{"formula": "AlBN2", "sg": "Cm", "case": "+1.5% uniaxial strain along [010]", "xc": "PBE", "calculated minimum direct band gap [eV]": 2.950}
{"formula": "In2Al2PAs3", "sg": "R3m", "xc": "PBEsol", "calculated minimum direct band gap [eV]": 0.476}
{"formula": "cubic boron phosphide", "xc": "AM05", "calculated minimum direct band gap [eV]": 3.329, "lab value": "BP (F-43m): smallest direct gap = 4.25 eV (film, photo- and electroreflectance)"}
{"formula": "cubic perovskite CsHgF3", "xc": "RPBE", "calculated minimum direct band gap [eV]": 2.356}
{"formula": "Bi5SbTe6", "sg": "P3m1", "case": "+1.5% biaxial strain in the (0001) plane, other dimensions held", "xc": "PBEsol+D3(BJ)", "remark": "doubtful: the gap is so narrow that the bands may be crossed or inverted", "calculated minimum direct band gap [eV]": 0.107}
{"formula": "In3GaTe2Se2", "sg": "P3m1", "case": "+1.6% uniaxial strain along [11-20]", "xc": "HSEsol", "remark": "doubtful: the gap is so narrow that the bands may be crossed or inverted", "calculated minimum direct band gap [eV]": 0.105}
{"formula": "NaInS2", "sg": "R-3m", "case": "+3% biaxial strain in the (0001) plane, other dimensions held", "xc": "HSE06@PBE", "calculated minimum direct band gap [eV]": 2.832}
{"formula": "LiAg3Cl4", "sg": "P-43m", "xc": "PBE+D3", "calculated minimum direct band gap [eV]": 1.945}